Calculated properties

crystal & symmetry & case & theory & remark & mean atomic volume [Å³ per atom] & experimental value \\
\hline
AuCuSb$_{4}$ & Fdd2 & - & SevenNet-0 (machine-learned potential) & doubtful: it relaxed to a cell whose proportions differ from the given one's by over 8% & 24.9 & - \\
AgO & P42/mmc & - & MACE-MPA-0 (machine-learned potential) & - & 14.9 & AgO (C2/c): volume 13.33 Å³/atom (diffraction) \\
VTaZnO$_6$ & P1, #1 & - & hybrid DFT (HSE06) & - & 14.5 & - \\
GeMg$_{4}$Rh$_{2}$Sn & P-6m2 & - & OFR2 & - & 18.0 & - \\
CrAsSiO & P4/nmm & - & DFT (r2SCAN) & - & 18.3 & - \\
Se$_{3}$TeTiZr & P3m1 & - & vdW-DF3-opt2 & - & 24.3 & - \\
cubic Hf$_{3}$N$_{4}$ & I-43d & +1.5% uniaxial strain along [110] & DFT-PBEsol & - & 10.6 & unstrained Hf3N4 (I-43d): volume 10.75 Å³/atom (diffraction) \\
NbNi2In & Fm-3m & - & hybrid DFT (HSE06) & - & 14.4 & - \\